Computed values

trigonal Cd3Si8C8 [P3m1] was studied in r2SCAN meta-GGA, where its mean atomic volume equals 12 Å3/atom.

cubic Ba2HgWO6 [Fm-3m] was studied in HSE06 hybrid DFT, where its mean atomic volume equals 15 Å3/atom.

tetragonal LaPdSb2 [P4/nmm] was studied in r2SCAN+rVV10, where its mean atomic volume equals 26 Å3/atom.

cubic ordered Hf0.5Ti0.5Mo [Fm-3m] was studied in r2SCAN meta-GGA, where its mean atomic volume equals 17 Å3/atom.

hexagonal YPd3Be2 [P6/mmm] was studied in r2SCAN meta-GGA, where its mean atomic volume equals 15 Å3/atom.

Within r2SCAN meta-GGA, cubic Li4ScAl3 [Im-3m] is found to have a mean atomic volume of 17 Å3/atom.

β-VO(PO4) was studied in HSE06 hybrid DFT, where its mean atomic volume equals 13 Å3/atom. Experimentally, VO(PO4) (Pnma) has a volume of 11.87 Å³/atom (diffraction).

cubic Na2O2 [Pa-3] was studied in r2SCAN+rVV10, where its mean atomic volume equals 13 Å3/atom. Experimentally, Na2O2 (P-62m) has a volume of 12.48 Å³/atom (diffraction).

Within r2SCAN meta-GGA, tetragonal HfGeTe [P4/nmm] is found to have a mean atomic volume of 24 Å3/atom. As measured, it has a volume of 21.22 Å³/atom (diffraction).

Within r2SCAN meta-GGA, monoclinic RhSiS [P2_1/c] is found to have a mean atomic volume of 16 Å3/atom.

orthorhombic BaY2S4 [Pnma] was studied in r2SCAN meta-GGA, where its mean atomic volume equals 26 Å3/atom.

Within r2SCAN+rVV10, hexagonal ZrBrCl [P-6m2] is found to have a mean atomic volume of 23 Å3/atom.

Within DFT (PBEsol), trigonal SrHf2N3 [P-3m1] is found to have a mean atomic volume of 13 Å3/atom.

Na2SnO3 [C2/m] was studied in r2SCAN+rVV10, where its mean atomic volume equals 12 Å3/atom.

Na4Be4AsP3 [P-6m2] was studied in r2SCAN meta-GGA, where its mean atomic volume equals 17 Å3/atom.

cubic ZrNbZn4 [F-43m] was studied in DFT (PBEsol), where its mean atomic volume equals 15 Å3/atom.

tetragonal HgO was studied in r2SCAN+rVV10, where its mean atomic volume equals 14 Å3/atom. Experimentally, HgO (Imm2) has a volume of 16.13 Å³/atom (diffraction).

Within r2SCAN+rVV10, orthorhombic CsSrPSe2S2 [Pnma] is found to have a mean atomic volume of 30 Å3/atom.

orthorhombic CsUVO6 [Pbcm] was studied in r2SCAN meta-GGA, where its mean atomic volume equals 19 Å3/atom. As measured, CsUVO6 (P21/c) has a volume of 17.31 Å³/atom (diffraction).

Within r2SCAN meta-GGA, orthorhombic HfNbWN5 [Cmc2_1] is found to have a mean atomic volume of 13 Å3/atom.

monoclinic BIO2F2 [Cc] was studied in r2SCAN+D4, where its mean atomic volume equals 14 Å3/atom.

Within HSE06 hybrid DFT, nordenskiöldine (CaSn(BO3)2) is found to have a mean atomic volume of 11 Å3/atom. As measured, CaSn(BO3)2 (R-3) has a volume of 10.96 Å³/atom (diffraction).

Within r2SCAN+rVV10, orthorhombic Sr3Sc2O5I2 [Cmmm] is found to have a mean atomic volume of 20 Å3/atom.

Within r2SCAN+rVV10, monoclinic Bi(BF4)F2 [P2_1] is found to have a mean atomic volume of 13 Å3/atom.

Within r2SCAN+rVV10, AgSiBTe4 [I-4] is found to have a mean atomic volume of 27 Å3/atom.

Within r2SCAN meta-GGA, trigonal CsLuMo2O8 [P-3m1] is found to have a mean atomic volume of 21 Å3/atom.

Within r2SCAN+rVV10, cubic perovskite CsMgCl3 is found to have a mean atomic volume of 26 Å3/atom.

Within r2SCAN+rVV10, tetragonal KNa4H4F [I4/m] is found to have a mean atomic volume of 15 Å3/atom.

Within r2SCAN meta-GGA, monoclinic Li6BaPd [Cm] is found to have a mean atomic volume of 24 Å3/atom.

orthorhombic Ti2Nb4HgIn [Pmmm] was studied in r2SCAN meta-GGA, where its mean atomic volume equals 18 Å3/atom.

tetragonal SrRh2P2 [I4/mmm] was studied in r2SCAN meta-GGA, where its mean atomic volume equals 18 Å3/atom.

Within r2SCAN+rVV10, orthorhombic SrIBr [Pbcm] is found to have a mean atomic volume of 36 Å3/atom.